Computed values

| compound | space group | system | functional | remark | result | measured |
|---|---|---|---|---|---|---|
| Li₃O₆SbZn₂(010) slab | C2/m | 13.7 Å slab | PBE0@PBE | - | electron affinity 2.66 eV | - |
| Al5P4As | R3m | Ge substituting for P (site 1 of 4), 1 in 12 | revPBE | doubtful: it includes the strain energy of another functional's geometry | ΔE_sub 2.32 eV | - |
| diamond-cubic germanium(111) slab | - | 6.5 Å slab, dangling bonds saturated with H | r2SCAN | - | IP 4.79 eV | - |
| chromium tantalate(110) slab | I4₁md | 9.3 Å slab | r2SCAN+rVV10 | - | electron affinity 5.02 eV | - |
| HfSe₄Sn | C2/m | two-dimensional crystal, 2-layer-thick film | PBE+D3(BJ) | - | average nearest-neighbour interatomic distance 2.687 Å; height difference Δz between the highest and lowest atoms 9.367 Å; average spacing between neighboring layers 6.163 Å | - |
| delta′-niobium nitride | P6₃/mmc | Ti_Nb defect, with 5.56% titanium | PBE | - | density of states within about 0.4 eV of the Fermi energy 0.245 states/eV per atom | - |
| AlGaInPSb₂(110) slab | C222₁ | 17.2 Å slab | PBE0@PBE | - | electron affinity 3.12 eV | - |
| Br₄CsI₂NaPd | I4̄m2 | - | HSE06+D3(BJ) | doubtful: the k-points may have missed a band edge, or a crossing of bands | computed bandgap 1.35 eV | - |
| Tl2ClBr | R-3m | (11-20) surface, 4.5 Å film | PBEsol | - | electron affinity 2.26 eV | - |
| Co₃GeS₂Sn | R3̄m | Sb_Ge defect, 1-in-4 replacement | PBEsol | - | spin polarization near the Fermi level 7.54 %; net spin magnetisation per cell 2.349 μ_B; largest atomic spin magnetic moment 0.202 μ_B | - |
| rutile titanium dioxide(110) slab | P4₂/mnm | 13.0 Å slab | PW91 | - | electron affinity 5.27 eV | TiO2 (rutile, P42/mnm): electron affinity 4 eV (single crystal, derived from Au barrier height, assuming effective mass 9 m0, Au Schottky barrier) |
| Ga₂Zr₃ | P4/mbm | - | PBEsol | - | average volume per atom 19.4 Å³ per atom | volume 19.94 Å³/atom (diffraction) |
| Cd3Mg2ZnS4Se2 | P3m1 | - | LDA | - | electron effective mass 0.13 mₑ | - |
| AgAs₂PtSr₂ | P6̄m2 | - | PET-OMat-S (machine-learned potential) | - | formation enthalpy -0.88 eV/atom | - |
| CoHfNiSi₂(100) slab | P4/nmm | 5.5 Å slab | r2SCAN | - | E_vac − EF 4.63 eV | - |
| KNi₂Se₂(100) slab | I4/mmm | 3.9 Å slab | PBEsol | - | E_vac − EF 4.41 eV | - |
| Sc4C3 | R-3m | N substituting for C (6-fold site), 8.33% N | LDA | - | cell parameter a 3.675 Å; lattice constant c 27.11 Å; ⟨dNN⟩ (dopant site, 6-fold coordination) 2.358 Å; per-atom volume change ΔV/V0 -0.838 % | - |
| ScTaMo4 | F-43m | Hf substituting for Sc, 1 in 4 | SCAN | - | density of states within about 0.4 eV of the Fermi energy 0.521 states/eV per atom | - |
| C₂NbV | R3̄m | - | PBE | - | density of states within about 0.4 eV of the Fermi energy 0.460 states/eV per atom | - |
| NiCuSi | F-43m | Ag substituting for Cu, 1 in 8 | optB88-vdW | - | density of states within about 0.4 eV of the Fermi energy 0.469 states/eV per atom | - |
| As₂Mg₆PSb | Fmm2 | - | PET-OMat-S (machine-learned potential) | - | K0 43 GPa | - |
| lautite (AsCuS) | Pnma | neutral Arᵢ defect, cell size N_atoms = 24 | rVV10 | - | density of states within about 0.4 eV of the Fermi energy 0.146 states/eV per atom | - |
| CGa₂S(112̄0) slab | R3m | 7.0 Å slab | HSE06@PBE | - | computed direct band gap 1.883 eV | - |
| Sb₂SrZn₂(112̄0) slab | P3̄m1 | 4.5 Å slab | PBEsol | - | average nearest-neighbour interatomic distance 2.750 Å; height difference between the highest and lowest nuclei in the film 2.703 Å; closest atom–atom distance 2.622 Å | - |
| Ge₃S₄Se₄Si | P1 | neutral V_Ge defect (site 1 of 3), cell size N_atoms = 36 | r2SCAN0 | - | computed widest gap in the density of states around EF 2.297 eV; computed gap between the highest occupied and lowest unoccupied levels 2.297 eV | - |
| rock-salt rubidium hydride(110) slab | Fm3̄m | 10.5 Å slab | PBE+D3(BJ) | - | IP 3.15 eV | - |
| Ag₄Br₃Cl | Pm3̄m | neutral V_Br defect, cell size N_atoms = 32 | PBE | - | computed widest gap in the density of states around EF 1.191 eV; computed gap between the highest occupied and lowest unoccupied levels 0.000 eV | - |
| iron palladium | R3̄m | Ag_Pd defect, with 12.5% silver | PBE | - | cell parameter a 2.723 Å; lattice constant c 13.14 Å; ⟨dNN⟩ (dopant site, 12-fold coordination) 2.722 Å; per-atom volume change ΔV/V0 0.972 % | - |
| C₂SiSn | R3m | Pb_Si defect, 1-in-7 replacement | r2SCAN | doubtful: it includes the strain energy of another functional's geometry | ΔE_sub 2.67 eV | - |
| Al₂As₆Ga₃Sc | P31m | - | PBEsol | - | directional harmonic mean hole mass ⟨1/mh*⟩⁻¹ 0.274 mₑ; Voigt–Reuss–Hill shear modulus 26.14 GPa; aggregate Young's modulus Y (VRH) 69.40 GPa; highest zone-center phonon frequency of the computed cell 349.8 cm-1; energy of mixing ΔE_mix (reference states: AlGaAs₂ and ScGaAs₂, both in space group P3m1) 8.768 meV/atom | - |
| AgNiAu2Sn2 | Cmcm | - | PBE | - | ρ_calc 11.15 g cm⁻³; average nearest-neighbour interatomic distance 2.754 Å; cell parameter a 12.88 Å; b 6.315 Å; lattice constant c 5.843 Å; average distance between Ni and its 12 nearest neighbours 2.850 Å | - |
| SrRuO3 | Cmcm | neutral Ru vacancy, 30-atom cell, from the pure elements | MACE-MPA-0 (machine-learned potential) | - | defect formation enthalpy ΔHf 1.81 eV | - |